First-principles data

Ru9Pt [P-6m2], at 3 GPa by optB88-vdW -> density of states within about 0.2 eV of the Fermi level 0.882 states/eV per atom
trigonal GaAl2Bi3 [P3m1] by PET-MAD-S 1.6 (machine-learned potential) -> lowest optical phonon at the zone centre (negative if imaginary) 31.83 cm⁻¹
monoclinic ordered Ge0.25Si0.75 [P2/m] by LDA -> volume 20.4 Å³ per atom
TiSiO4 [Pmn21] by MACE-MPA-0 (machine-learned potential) -> volume 9.3 Å³ per atom
monoclinic Ga5AlN6 [Cm], (010) in-plane biaxial strain of +0.8% by HSE06@PBE -> calculated smallest direct gap 3.229 eV
rhombohedral InGaZnO4 [R3m] by PBEsol (remark: doubtful) -> hole mass (harmonic mean over directions) 1.020 m_e
hexagonal CdZnSn [P-6m2], at 8 GPa by LDA -> density of states within about 0.2 eV of the Fermi level 0.379 states/eV per atom
cubic Cr3SbF12 [Im-3m] by PBE+U -> net moment 0.19 μB per atom
ZnGeN2 [R3m] by revPBE -> volume 12.2 Å³ per atom [lab value: ZnGeN2 (Pna21): volume = 11.40 Å³/atom (diffraction)]
hexagonal LaTiAl4 [P6/mmm], +4.5% axial strain in the [11-20] direction by PBEsol -> volume 20.1 Å³ per atom
tetragonal Er4CoAs [P4/mcc] by PBE -> lattice constant a 6.853 Å, lattice constant c 6.085 Å
tetragonal GeSn2ZnO4 [P4/nmm] by LDA -> mean electron mass 0.43 electron masses
CdMnGeO4 [Imma] by PBEsol -> largest spin moment on one atom 3.848 μB
tetragonal NbTiCoSi2 [I-4m2] by PBE -> density of states within about 0.2 eV of the Fermi level 0.980 states/eV per atom, spin polarisation near the Fermi level 8.12 %, largest spin moment on one atom 0.874 μB
zincblende InP [F-43m], -1.5% axial strain in the [110] direction by Vashishta (force field) -> volume 25.1 Å³ per atom [lab value: unstrained InP (F-43m): volume = 25.03 Å³/atom (diffraction)]
hexagonal HfTaFe4 [P63mc], (0001) in-plane biaxial strain of +1.5% by PBE -> lattice constant a 4.936 Å, lattice constant c 7.863 Å, density 11.66 g/cm³, mean distance to the nearest neighbour 2.563 Å, shortest distance from Hf to its first shell of neighbours 2.828 Å, longest distance from Hf to its first shell of neighbours 3.008 Å
orthorhombic ordered In0.5Ga0.5Te [I222], (010) in-plane biaxial strain of +1% by PBE -> energy relative to the unstrained cell 0.716 meV/atom, mean in-plane stress, positive in tension 0.399 GPa
Cs6FeNiO5 [Cm] by r2SCAN -> largest spin moment on one atom 3.440 μB
trigonal Sc2Ge2Se5 [P-3m1] by LAK -> calculated band gap 1.16 eV
trigonal Al4Te2SeS [P3m1] by PBE+D3(BJ) -> lowest optical phonon at the zone centre (negative if imaginary) 22.88 cm⁻¹
tetragonal NbZrO4 [P-4m2] by PBE -> volume 11.1 Å³ per atom
WC-type NbN [P-6m2] by rSCAN -> density of states within about 0.2 eV of the Fermi level 0.091 states/eV per atom
hcp Y, -1.5% axial strain in the [11-20] direction by MEAM (force field) -> energy relative to the unstrained cell 1.498 meV/atom, uniaxial stress, positive in tension -0.975 GPa
calcite-type GaBO3 [R-3c], +2.4% biaxial strain in the (0001) plane, other dimensions held by PBEsol -> mean electron mass 0.51 electron masses